DFT results

Calculations on ordered In$_{0.875}$Al$_{0.125}$As (space group No. 216) (temperature: 900, bands: hse06) with Boltzmann transport at a constant relaxation time (r²SCAN's bands fitted to HSE06's, with spin-orbit coupling) yield a Seebeck coefficient α (no doping, 900 K) of -262 μV K⁻¹. Calculations on the (102) surface of SrRhCd (space group P21/c) with r2SCAN yield a work function of 3.24 eV. Calculations on In$_3$Te$_2$Se$_2$ (space group No. 166) with r²SCAN+rVV10 yield an average volume per atom of 28.2 Å³ per atom. With r²SCAN+rVV10, we obtain for the (1 1 1) face of RhZn$_6$ (space group No. 65) a work function of 4.19 eV. Calculations on ZnAlSbTe (space group No. 160) with fully quasi-harmonic phonons in HSE06 (with r²SCAN's k-mesh correction) yield a full-QHA orientation-averaged linear expansion coefficient α$_L$ at 300 K with the HSE06 hybrid functional of 7.1 10⁻⁶/K. With PBEsol, we obtain for Cr$_5$Si (space group No. 65) a shear modulus of 144 GPa and a Young's modulus (Y) of 367 GPa. With r²SCAN+U, we obtain for triclinic NiV$_2$O$_6$ a shear modulus of 61 GPa and a Young's modulus (Y) of 154 GPa. With HSEsol, we obtain for InAl3Sb4 (space group P-43m) a calculated electronic band gap of 1.47 eV. With Boltzmann equation in the hybrid HSE06, we obtain for LaYV$_2$O$_8$ (space group No. 119) a relative coherence contribution to the lattice thermal conductivity at 300 K (BTE, HSE06) of 6.72 %, a max/min LTC anisotropy at 300 K (DFT-HSE06 + BTE) of 1.41, a smallest principal value of the HSE06 BTE lattice thermal conductivity tensor at 300 K of 4.82 W m⁻¹ K⁻¹, a mean relative phonon linewidth at 300 K (BTE, HSE06) of 2.45 % and a Tr(κ$_{ph}$)/3 at 300 K at the HSE06 level of 5.5 W m⁻¹ K⁻¹. Calculations on SrPdIn$_2$ (space group No. 63) with linear response in r²SCAN yield an electron-phonon mass enhancement parameter λ of 0.36. With HSE06, we obtain for AgMg2AlS4 (space group Pmn21) (temperature: 300) a lattice thermal cond. κ$_{latt}$ ∥ c (T = 300 K, HSE06, Boltzmann eq.) of 3.11 W m⁻¹ K⁻¹. Calculations on Mg$_2$Ti$_3$O$_8$ (space group No. 186) with r²SCAN+rVV10 yield a formation energy of -3.26 eV per atom. With PBEsol, with HSE06's band energies, we obtain for ordered AgGa$_{0.5}$Al$_{0.5}$S$_2$ (space group No. 82) an acoustic-phonon resistivity share ρ$_{ac}$/ρ for electrons (nearest 5%) of 5 %, a momentum relaxation time τ$_m$ of electrons of 47 fs, a mobility of electrons along the most favourable axis, calculated with full matrix elements of 370 cm²/(V s), a magnitude of the Seebeck coefficient at an electron concentration of 10¹⁸ cm⁻³ in that model of 260 μV K⁻¹, a m*$_{DOS}$ (electrons, HSE06 bands) of 0.22 m0 and a μ$_n$ in the basal plane of a hexagonal, trigonal or tetragonal structure of 360 cm²/(V s). With r²SCAN+rVV10, we obtain for stibioclaudetite (SbAsO3) (space group P21/c) a lattice thermal conductivity κ$_a$ at 300 K from r2SCAN BTE calculations of 3.51 W m⁻¹ K⁻¹, a lattice thermal conductivity along the b axis at 300 K (BTE, r2SCAN) of 1.39 W m⁻¹ K⁻¹, a c-axis phonon thermal conductivity κ$_{ph}$ at T = 300 K (Boltzmann transport equation, r²SCAN meta-GGA) of 2.94 W m⁻¹ K⁻¹, a mean free path above which phonons carry half of the heat at 300 K (Boltzmann transport, r²SCAN) of 14.8 nm, an isotropic average of the lattice thermal conductivity tensor at 300 K without isotopic disorder (phonon Boltzmann equation, r2SCAN meta-GGA) of 2.33 W m⁻¹ K⁻¹ and a four-phonon scattering fraction for heat-carrying modes at 300 K from the Boltzmann transport equation with r2SCAN of 15.2 %. Calculations on ordered In$_{0.75}$Ga$_{1.25}$O$_3$ (space group No. 230) with G0W0 from r²SCAN (with r²SCAN's spin-orbit coupling added) yield a calculated smallest direct gap from G0W0 with spin-orbit coupling of 3.83 eV and a calculated G0W0+SOC direct–fundamental gap difference of 0.00 eV. Calculations on the (0001) face of Ti$_3$PbC$_2$ (space group No. 194) with r2SCAN yield a surface energy of 1.32 J/m². Experiment gives YBO3 (Cmcm) a volume of 10.89 Å³/atom (diffraction). Calculations on YBO3 (space group R-3c) with HSE06 yield an average volume per atom of 11.9 Å³ per atom. Calculations on CaY$_3$In$_4$ (space group No. 166) with linear response in r²SCAN yield an electron-phonon mass enhancement parameter λ of 0.39. Calculations on Ag7Al3 (space group Amm2) with r2SCAN yield a magnetic moment of 0.00 Bohr magnetons per atom. With r2SCAN, we obtain for YNi$_2$Ge$_3$ (space group No. 139) an incompressibility of 122 GPa. Calculations on AgInSiS$_4$ (space group No. 82) with a fit to the RPA's screening (on r²SCAN's bands) yield a range-separation parameter of 1.24 Å⁻¹. With r2SCAN, we obtain for Sc$_5$Sn$_3$ (space group No. 193) a width of the spectral range with hyperbolic behavior of 0.00 eV, a chroma of 4, a color coordinate L* of 76, a colour coordinate a* of 3, a yellowness (b*) of 2 and a minimum plasma frequency over polarization directions of 1.65 eV. Calculations on the (1 0 $\bar{2}$) face of Y$_4$Mg$_3$Ir$_2$ (space group No. 10) with r2SCAN yield a surface energy of 0.89 J/m². Calculations on pyrophanite (MnTiO$_3$) with r²SCAN+U yield a Debye velocity v$_D$ of 4.31 km/s, a max. P-wave velocity V$_P$ over all directions of 8.36 km/s, a minimum sound velocity over all directions of 3.25 km/s, a longitudinal acoustic impedance of the polycrystalline aggregate of 35.1 MRayl and a minimum lattice thermal conductivity at 300 K (Cahill model) of 1.34 W m⁻¹ K⁻¹. Experiment gives Cd3PCl3 (trigonal, P-3) a density of 4.4 g/cm³ (powder, measured density). Calculations on Cd$_3$PCl$_3$ (space group No. 6) with r2SCAN yield a theoretical density of 3.74 g cm⁻³, an energy above the convex hull of competing phases of 47 meV atom⁻¹ and a cohesive energy per atom of 2.41 eV per atom. Calculations on PbGeTeO$_6$ (space group No. 149) with a fit to the RPA's screening (on r²SCAN's bands) yield a range-separation parameter of 1.36 Å⁻¹. Calculations on Sr$_2$ZnAl (space group No. 160) with r2SCAN yield a theoretical density of 3.10 g cm⁻³, an energy above the convex hull of competing phases of 10 meV atom⁻¹, a cohesive energy per atom of 2.38 eV per atom and a Fermi-level density of states of 0.85 per eV per atom. With harmonic phonons in HSE06 (as a correction to r²SCAN's), we obtain for perovskite DyInO$_3$ a minimum Γ-point optical mode frequency with the HSE06 hybrid functional (imaginary modes negative) of 43 cm-1, an ω$_{max}$(Γ) (HSE06, no LO-TO splitting) of 643 cm-1, a HSE06-calculated lowest vibrational frequency among modes that double the unit cell (negative for an unstable mode) of -30 cm-1, a HSE06 most negative phonon frequency (0 if no imaginary modes) of -30 cm-1 and an upper limit of the phonon spectrum calculated with HSE06 of 654 cm-1. With r2SCAN, we obtain for chalcopyrite-type NaPN$_2$ a largest eigenvalue of κ$_{lat}$ (r2SCAN, phonon BTE, T = 300 K) of 18.18 W m⁻¹ K⁻¹. With r2SCAN, we obtain for permingeatite (Cu$_3$SbSe$_4$) a r2SCAN-calculated λ × mean-squared phonon energy of 42 meV² and an Allen-Dynes logarithmic average frequency ω$_{ln}$ calculated with the r2SCAN functional of 11.0 meV. With r²SCAN+rVV10, we obtain for Ta$_3$O$_2$ (space group No. 39) an average volume per atom of 14.1 Å³ per atom. With HSE06, we obtain for Sr2Ru3O10 (space group C2) (remark: without scattering by spins, k-mesh untested) an a-axis lattice thermal conductivity at 300 K (BTE, HSE06) of 1.62 W m⁻¹ K⁻¹, a κ$_{ph}$,b (300 K, HSE06 BTE) of 3.16 W m⁻¹ K⁻¹, a lattice thermal cond. κ$_{latt}$ ∥ c (T = 300 K, HSE06, Boltzmann eq.) of 3.43 W m⁻¹ K⁻¹, an isotopically pure mean κ$_L$ at 300 K (HSE06, BTE) of 2.67 W m⁻¹ K⁻¹ and a lattice contribution to the thermal conductivity at 300 K, maximum over all directions (Boltzmann transport, HSE06) of 3.43 W m⁻¹ K⁻¹.